Computed values

| compound | space group | expt. | theory | bulk modulus K [GPa] |
|---|---|---|---|---|
| rock-salt LaSb | Fm-3m | bulk modulus 71.5 GPa (powder, high-pressure X-ray diffraction) | DFT (PBEsol) | 57 |